According to PBEsol, TeMoO6 [P4/mmm] (at 5 GPa) (remark: doubtful) has a density of states within about 0.2 eV of the Fermi level of 0.081 states/eV per atom.
At the PBE+D3 level, hexagonal zinc [P6/mmm, no. 191] shows a density of states within about 0.2 eV of the Fermi level of 0.312 states/eV per atom and a mean Fermi velocity of 12.57 10⁵ m/s.
According to r2SCAN, α-W2C [P-3m1] (-1.6% biaxial strain in the (0001) plane) has a density of states within about 0.2 eV of the Fermi level of 0.476 states/eV per atom, a mean Fermi velocity of 7.290 10⁵ m/s, an energy relative to the unstrained cell of 8.165 meV/atom and a mean in-plane stress, positive in tension of -6.508 GPa.
At the rev-vdW-DF2 level, MoSnTe4 [P-6m2] shows a density of states within about 0.2 eV of the Fermi level of 0.379 states/eV per atom.
At the PBE level, L10 NiFe [P4/mmm, no. 123] ((001) plane strained biaxially by +1%) shows a density of states within about 0.2 eV of the Fermi level of 0.652 states/eV per atom, a mean Fermi velocity of 4.440 10⁵ m/s, a spin polarisation near the Fermi level of -49.71 %, a largest spin moment on one atom of 2.659 μB, an energy relative to the unstrained cell of 1.968 meV/atom and a mean in-plane stress, positive in tension of 2.866 GPa. As measured, unstrained NiFe (alloy, Fm-3m) has an ordered moment of 2.6 μB (for Fe, neutron diffuse scattering).
According to r2SCAN, tetragonal intermetallic RuRhNiAl₃ [P4mm, no. 99] has a density of states within about 0.2 eV of the Fermi level of 0.261 states/eV per atom.
According to LDA, SnSiAs2 [P3m1] has a density of states within about 0.2 eV of the Fermi level of 0.410 states/eV per atom and a mean Fermi velocity of 5.655 10⁵ m/s.
At the RPBE level, rhombohedral Zr₂CN [R-3m, no. 166] ((0001) plane strained biaxially by +1%, remaining dimensions unchanged) shows a density of states within about 0.2 eV of the Fermi level of 0.267 states/eV per atom, a mean Fermi velocity of 7.846 10⁵ m/s, an energy relative to the unstrained cell of 4.507 meV/atom and a mean in-plane stress, positive in tension of 5.407 GPa.
At the PBEsol level, cubic Zr₃NbC₄ (zirconium niobium carbide) [Pm-3m, no. 221] shows a density of states within about 0.2 eV of the Fermi level of 0.230 states/eV per atom.
According to rVV10, monoclinic Sr₂PdZnSi₆ (strontium palladium zinc silicide) [Cm, no. 8] has a density of states within about 0.2 eV of the Fermi level of 0.240 states/eV per atom.
At the PBE level, tetragonal ordered Sn₀.₂₅Si₀.₂₅Ge₀.₅ [P-4m2, no. 115] (remark: doubtful) shows a density of states within about 0.2 eV of the Fermi level of 0.024 states/eV per atom.
At the PBE+SOC level, LiAg2Al [P4/mmm] shows a density of states within about 0.2 eV of the Fermi level of 0.255 states/eV per atom and a mean Fermi velocity of 12.07 10⁵ m/s.